{"formula": "Sc4RuCu", "sg": "P4/mmm", "xc": "r2SCAN meta-GGA", "average volume per atom [Å^3/atom]": 20}
{"formula": "NaNbOBr4", "sg": "C2", "xc": "r²SCAN+rVV10", "average volume per atom [Å^3/atom]": 26}
{"formula": "MoP2O7", "sg": "C2/c", "xc": "r²SCAN+U", "average volume per atom [Å^3/atom]": 13, "experiment": "MoP2O7 (Pa-3): volume 12.53 Å³/atom (diffraction)"}
{"formula": "YRuGe2", "sg": "No. 71", "xc": "r2SCAN meta-GGA", "average volume per atom [Å^3/atom]": 19}